At the PBEsol+D3 level, cadmium thiogallate (CdGa2S4) (Fd-3m, #227) shows a hole effective mass m_h* harmonically averaged over directions of 0.648 m_0. As measured, CdGa2S4 (I-4) has a hole mass of 0.59 m_e (single crystal, 10 K, analysis of measured exciton spectra).

At the DFT (PBE) level, Mg8S4Se3Te (P3m1) (+2.25% biaxial strain in the (0001) plane) shows a hole effective mass m_h* harmonically averaged over directions of 0.510 m_0, a strain-induced change in total energy of 6.824 meV/atom and a mean in-plane stress (negative in compression) of 1.860 GPa.

According to DFT (PBE), TiO2 (Fm-3m) (on the lattice of ZrO2) has a hole effective mass m_h* harmonically averaged over directions of 0.571 m_0. As measured, unstrained TiO2 (anatase, I41/amd) has a hole mass of 0.8 m_e (298 K).

At the DFT (PBEsol) level, cubic lanthanum aluminate (biaxial ε_∥ = +1.6%, (001) plane) (remark: doubtful) shows a hole effective mass m_h* harmonically averaged over directions of 0.891 m_0.

At the PBE+D3 level, ZnMgO2 (P3m1, #156) (under uniaxial strain of +1.6% in the [0001] direction) shows a hole effective mass m_h* harmonically averaged over directions of 0.963 m_0.

According to r2SCAN meta-GGA, Cd3Br4Cl2 (P-1) (remark: doubtful) has a hole effective mass m_h* harmonically averaged over directions of 1.209 m_0.

According to BLYP+D3(BJ), KLaSiS4 (P21/m) (-1.5% uniaxial strain along [100]) (remark: doubtful) has a hole effective mass m_h* harmonically averaged over directions of 0.744 m_0.

At the DFT (PBEsol) level, Al2YLuO6 (P4/mmm, #123) shows a hole effective mass m_h* harmonically averaged over directions of 0.728 m_0, a G_VRH of 148.3 GPa, a Hill-averaged Young's modulus of 362.9 GPa, an elastic stiffness c11 of 413.0 GPa and an elastic stiffness c12 of 122.4 GPa.

At the DFT (PBEsol) level, TiSiC2 (P6_3mc, #186) (remark: doubtful) shows a hole effective mass m_h* harmonically averaged over directions of 1.539 m_0.

According to DFT-LDA, Al2GaN3 (C222, #21) (biaxial ε_∥ = +1%, (100) plane) has a hole effective mass m_h* harmonically averaged over directions of 0.614 m_0.

According to DFT (PBEsol), FeMgSrH6 (F-43m, #216) (remark: doubtful) has a hole effective mass m_h* harmonically averaged over directions of 7.493 m_0.

At the PBE+D3(BJ) level, a freestanding sheet of Sb2OTe2 (ε_biax = -0.75% in plane) shows a hole effective mass m_h* harmonically averaged over directions of 0.461 m_0.

At the AM05 level, galena (PbS) (Fm-3m) (at 3 GPa) (remark: doubtful: the gap is so narrow that the bands may be inverted) shows a hole effective mass m_h* harmonically averaged over directions of 0.094 m_0. As measured, PbS (Fm-3m) at ambient pressure has a hole mass of 0.1 m_e.

According to rSCAN, A-type yttrium oxide has a hole effective mass m_h* harmonically averaged over directions of 0.930 m_0.

At the r2SCAN meta-GGA level, Mo2S3Se (P3m1, #156) shows a hole effective mass m_h* harmonically averaged over directions of 0.735 m_0.

According to r2SCAN meta-GGA, hafnium titanate (HfTiO4) (Cm, #8) (remark: doubtful) has a hole effective mass m_h* harmonically averaged over directions of 7.596 m_0.